Calculations on tetragonal Al2CuIr2CrZr2 (No. 115) with PBEsol+DMFT yield a long-time d-shell moment in the paramagnet (maximum over sites) of 2.878 Bohr magnetons and a largest instantaneous d-electron local moment of 3.261 Bohr magnetons. Calculations on a neutral H interstitial in tetragonal Sn3GaPt4Ca2 (No. 115) (30-atom supercell, referenced to the pure elements) with OFR2 (remark: doubtful: it includes the strain energy of another functional's geometry) yield a formation energy E_f of 0.02 eV. Calculations on a (010)-oriented surface of orthorhombic TaGaO4 (No. 60) (t_film = 11.6 Å) with DFT-PBEsol yield an E_vac − E_VBM of 7.06 eV. With TM, we obtain for a neutral Sb vacancy defect (site 3 of 3) in triclinic Ga5InP3Sb3 (No. 1) (24-atom supercell, referenced to the pure elements) (remark: doubtful: it includes the strain energy of another functional's geometry) a formation energy E_f of 2.47 eV. Calculations on tetragonal Ni4Ir3 (No. 139) with DFT-PBEsol (remark: doubtful: the average over energy may be far from the value at the Fermi level itself, and can even change the other way) yield a DOS near EF (about ±0.4 eV) of 1.537 states/eV per atom. Calculations on a (110)-oriented surface of monoclinic K3BP2 (No. 15) (t_film = 18.5 Å) with r2SCAN+D3(BJ) yield an E_vac − E_VBM of 2.95 eV. Calculations on a (100)-oriented surface of tetragonal Cu2P (No. 129) (t_film = 10.9 Å) with DFT-PBEsol yield a specific surface energy of 0.97 J m⁻². Calculations on orthorhombic Bi3AgO4Br2 (No. 38) with vdW-DF2 (remark: doubtful: it includes the strain energy of another functional's geometry) yield an enthalpy of formation of -1.07 eV per atom. With rVV10, we obtain for the (100) surface of BaLaNO (Pca21) (11.1 Å film) an electron affinity (EA) of 1.75 eV. With DFT-PBEsol, we obtain for Y substituting for Tm in TmAl2 (Fd-3m) (1 in 8) a substitution energy E_sub of -0.21 eV. With r2SCAN+SOC, we obtain for δ′-NbN (No. 194) a DOS near EF (about ±0.4 eV) of 0.192 states/eV per atom. With DFT-HSE06, we obtain for In4GaAs5 (I-4) a calculated band gap of 0.51 eV. Experimentally, In0.8Ga0.2As (alloy, zinc blende, F-43m) has a band gap of 0.56 eV (film, 77 K, photoluminescence). Calculations on a Cd atom occupying an Al lattice site (14-fold site) in monoclinic Al8Cr4La (No. 12) (1 of 16 replaced) with mBEEF yield a DOS near EF (about ±0.4 eV) of 0.588 states/eV per atom, a spin polarization P close to the Fermi level of -13.59 %, a net spin magnetic moment per cell of 11.1 Bohr magnetons and a maximum local spin moment of 1.895 Bohr magnetons. With DFT-r2SCAN, we obtain for a (110)-oriented surface of cubic Co2MnTa (No. 225) (t_film = 4.2 Å) an average nearest-neighbor distance ⟨dNN⟩ of 2.438 Å, an extent of the slab's atomic coordinates along the surface normal of 2.283 Å and a minimum atomic pair distance r_min of 2.411 Å. Calculations on a neutral H interstitial in monoclinic CoCa5O6 (No. 12) (36-atom supercell, referenced to the pure elements) with DFT-PBEsol yield a formation energy E_f of 0.16 eV. Calculations on a neutral H interstitial in AgPbSeF (P4/nmm) (32-atom cell, from the pure elements) with DFT-PBEsol yield a formation energy E_f of 1.32 eV. With DFT-r2SCAN, we obtain for a Rh atom occupying a Zr lattice site in AlB2-type ZrB2 (1 of 8 replaced) a substitution energy E_sub of 4.38 eV. With BEEF-vdW, we obtain for a Pt atom occupying a Pd lattice site in padmaite (BiPdSe) (1 of 8 replaced) a DOS near EF (about ±0.4 eV) of 0.413 states/eV per atom. Calculations on a (100)-oriented surface of monoclinic SnAuPd4 (No. 12) (t_film = 16.7 Å) with DFT-PBEsol yield an electron work function of 4.63 eV. With DFT-PBEsol, we obtain for a Mn atom occupying a Cr lattice site in trigonal CrCdRbCl6 (No. 149) (1 of 6 replaced) a net spin magnetic moment per cell of 19 Bohr magnetons and a maximum local spin moment of 3.567 Bohr magnetons. With DFT-r2SCAN, we obtain for a neutral N interstitial in monoclinic Cu3Sr (No. 12) (36 atoms per supercell) a maximum atomic displacement in the host lattice of 0.325 Å. Calculations on a neutral Sc vacancy defect in tetragonal ScCaSb (No. 129) (24-atom supercell, referenced to the pure elements) with DFT-PBEsol yield a formation energy E_f of 1.25 eV. Calculations on Hf3Zr3FeSe2 (P31m) with AM05 (remark: doubtful: it includes the strain energy of another functional's geometry) yield an enthalpy of formation of -0.69 eV per atom. With BEEF-vdW, we obtain for a (010)-oriented surface of double perovskite TiZnLa2O6 (t_film = 8.4 Å) an E_vac − E_VBM of 6.04 eV.